Calculated properties

We ran hybrid DFT (HSE06) on hexagonal ZrHfO2 (P-6) and found that its theoretical band gap is 0.17 eV.
We ran DFT (r2SCAN) on tetragonal IrSr2O4 (I4/mmm) and found that its atomic volume is 13.8 A^3/atom. In experiments on IrSr2O4 (I41/acd), the volume is 13.89 Å³/atom (diffraction).
When cubic KF (Pm-3m) is calculated with DFT (r2SCAN), the net magnetic moment μ is 0.00 μB/atom.
When cubic Ni3LiB (Pm-3m) is calculated with DFT (r2SCAN), the ΔHf is -0.10 eV atom⁻¹.
When trigonal Cu4NaS4 (P-3m1) is calculated with r2SCAN+rVV10, the ΔHf is -0.41 eV atom⁻¹.
When orthorhombic Pt3Y2Si (Pmmn) is calculated with DFT (r2SCAN), the mass density is 11.06 g cm⁻³, the formation energy with respect to competing phases is 57 meV per atom, the cohesive energy (E_coh) is 6.24 eV atom⁻¹ and the DOS at EF is 0.61 per eV per atom.
We ran DFT (r2SCAN) on EuNiSi (I41md) and found that its mass density is 6.78 g cm⁻³, its formation energy with respect to competing phases is 91 meV per atom, its cohesive energy (E_coh) is 4.39 eV atom⁻¹ and its DOS at EF is 0.94 per eV per atom.
When tetragonal GaFe2Sc (I4/mmm) is calculated with DFT (r2SCAN), the ΔHf is -0.10 eV atom⁻¹.
When rhombohedral ReSnF6 (R-3) is calculated with DFT (r2SCAN), the theoretical band gap is 2.42 eV.
We ran r2SCAN+U+rVV10 on rhombohedral VF3 (R-3c) and found that its net magnetic moment μ is 0.50 μB/atom.
We ran hybrid DFT (HSE06) on cubic CsClO4 (P-43m) and found that its theoretical minimum vertical gap between the valence and conduction bands is 7.28 eV, its mass density is 2.85 g cm⁻³ and its formation energy with respect to competing phases is 98 meV per atom. In the lab, CsClO4 (H0_2, Pnma) shows a density of 3.327 g/cm³.
When monoclinic Hg3Tl2Se4 (C2/c) is calculated with DFT (r2SCAN), the net magnetic moment μ is 0.00 μB/atom.